Simulation summary

Compound; Space group; System; Method; Remark; Result; measured
TiSe2; -; sheet; PBE+D3(BJ); -; calculated lowest direct band-gap energy E_dir 0.826 eV; -
Ta2Ti2Si3Ge; Pmm2; 2 + 2 superlattice; MS2; doubtful: it includes the strain energy of another functional's geometry; E_form -0.31 eV atom⁻¹; -
VSnS4; P-3m1; -; PBE+D3(BJ); -; E_form -0.67 eV atom⁻¹; -
Ti4Si3Ge; #47; -; DFT (PBEsol); -; E_form -0.59 eV atom⁻¹; -
CdMg3Se2S2; #6; superlattice period 2 + 2; r2SCAN meta-GGA; -; E_form -1.36 eV atom⁻¹; -
HfZrC2; #12; -; DFT (PBEsol); -; mean interatomic distance between carbon and its 6 nearest neighbouring atoms 2.319 angstrom; -
InBPSb; #156; -; PBE+D3; -; effective mass of electrons 0.27 m0; -
Hf2SO; #187; -; optB88-vdW; -; V/N 14.6 Å^3/atom; -
Bi2S3; -; nanosheet, 2L, parallel orientation, S eclipsing S; HSE06@PBE; -; ionisation energy 6.63 eV; -
WMoSe2S2; #187; superlattice period 2 + 2; GFN1-xTB (tight binding); doubtful: it relaxed to a cell whose proportions differ from the given one's by over 8%; "hole conductivity effective mass (directional harmonic mean) 1.087 m0; G_VRH 33.11 GPa; Hill Young's modulus EH 82.85 GPa; elastic modulus C11 166.1 GPa; elastic modulus C12 30.84 GPa; elastic modulus C13 10.69 GPa"; -
ZrSnSe2S2; #156; superlattice period 4 + 4; RPBE; doubtful: the gap is so narrow that the bands may be inverted; effective mass of electrons 0.47 m0; -
AgInTe2; I-42d; -; DFT-LDA; -; E_form -0.21 eV atom⁻¹; formation enthalpy = -123 kJ/mol, or -0.3187 eV/atom
InTe; -; sheet, two layers, turned 180°, Te over a hollow; PBE+D3(BJ); -; ionisation energy 4.96 eV; -
alpha-Zr; #194; -; DFT (PBEsol); -; "a 3.184 angstrom; c-axis length 5.122 angstrom; theoretical density 6.736 g/cm³; average distance from each atom to its closest neighbor 3.153 angstrom; mean interatomic distance between zirconium and its 12 nearest neighbouring atoms 3.168 angstrom"; a = 3.22 Å, density = 6.5 g/cm³ (α, hcp, 298 K)
Cd2ZnHgS2Se2; #160; superlattice period 1 + 1; Stillinger-Weber (force field); -; "G_VRH 32.82 GPa; Hill Young's modulus EH 83.86 GPa; elastic modulus C11 109.9 GPa; elastic modulus C12 39.95 GPa; elastic modulus C13 37.92 GPa; elastic modulus C33 114.9 GPa"; -
MnFeW2Si4; Pmc21; 2 + 2 superlattice; DFT (PBEsol); -; magnetization M 0.23 μ_B/atom; -
Ta3Nb3C2N4; #25; superlattice period 1 + 1; DFT-LDA; -; E_form -1.33 eV atom⁻¹; -
Bi2Te3; -; nanosheet, 2L, θ = 180°, Te atop Te; PBE+D3(BJ); -; "a 4.338 angstrom; average distance from each atom to its closest neighbor 3.089 angstrom; vertical distance between the top and bottom atoms 18.90 angstrom; spacing d between monolayer centers in the bilayer 11.32 angstrom"; -
ScSbTe3; -; sheet, two layers, turned 180°, Te over a deeper Te; r2SCAN+D3(BJ); -; "a 4.205 angstrom; average distance from each atom to its closest neighbor 2.933 angstrom; vertical distance between the top and bottom atoms 17.52 angstrom; spacing d between monolayer centers in the bilayer 10.43 angstrom"; -
HfZrTa2S8; P2/m; -; DFT-LDA; -; calculated bandgap 0.00 eV; -
GaInO3; Cm; -; DFT (PBEsol); -; mean interatomic distance between indium and its 4 nearest neighbouring atoms 2.090 angstrom; -
MoS2; -; nanosheet, 2L, parallel orientation, S eclipsing S; HSE06 hybrid DFT; -; calculated lowest direct band-gap energy E_dir 2.390 eV; -
CsCl-type LiAg; #221; -; DFT (PBE); -; V/N 16.0 Å^3/atom; volume = 15.90 Å³/atom (diffraction)
zinc-blende AlP; #216; -; PBE+D3(BJ); -; V/N 20.3 Å^3/atom; -